First-principles data

| Crystal | Space group | Method | Bulk modulus [GPa] | experiment |
|---|---|---|---|---|
| B1 Cu3 S4 | P-43m | DFT (r2SCAN) | 104 | - |
| Mo1 O6 Rb1 Sb1 | Ima2 | DFT (r2SCAN) | 88 | - |
| Al17 Ga3 Mo2 Nb1 Tc1 | P312 | DFT (r2SCAN) | 129 | - |
| Bi1 Tl1 | Pmma | r²SCAN+rVV10 | 30 | - |
| O10 P2 Sr1 V2 | Fdd2 | r²SCAN+U | 117 | - |
| Na4Tl4Al6Si6O24BrF | P23 | DFT (r2SCAN) | 65 | - |
| B2 Ca1 O4 | P63 | DFT (LDA) | 171 | - |
| Ge1 O5 Te1 | C2/c | DFT (r2SCAN) | 90 | - |
| InTa3Se2 | P4/mmm | DFT (PBEsol) | 80 | - |
| Br2 Zr1 | P63/mmc | r²SCAN+D4 | 31 | - |
| K3AlO3 | C2/m | DFT (r2SCAN) | 46 | - |
| cubic SnWO4 | - | DFT (r2SCAN) | 19 | bulk modulus 22.9 GPa (powder, synchrotron XRD in a diamond-anvil cell) |
| Ga7 Ge1 O12 | R-3 | DFT (r2SCAN) | 201 | - |
| Ba2 Sn1 | Fm-3m | DFT (r2SCAN) | 21 | - |
| Ag1 Li1 Se1 | R-3m | r²SCAN+D4 | 52 | - |
| B2 C2 Lu1 | P4/mbm | DFT (r2SCAN) | 193 | - |
| C2 Hf1 N2 Ta3 | P4/mmm | DFT (PBEsol) | 332 | - |
| K14 S30 Sc5 Tl1 Y10 | C2/m | DFT (r2SCAN) | 49 | - |
| L21 Rh2MnAl | - | DFT (r2SCAN) | 198 | - |
| Hg3 I4 Te1 | Cc | r²SCAN+rVV10 | 10 | - |
| B4 Re1 Ru1 | Pmma | DFT (r2SCAN) | 333 | - |
| CsVSe2 | P-1 | DFT (r2SCAN) | 14 | - |
| Mn1 N2 Sm2 | I4/mmm | DFT (r2SCAN) | 131 | - |
| Hf1 Sn1 Te3 | Fddd | DFT (r2SCAN) | 26 | - |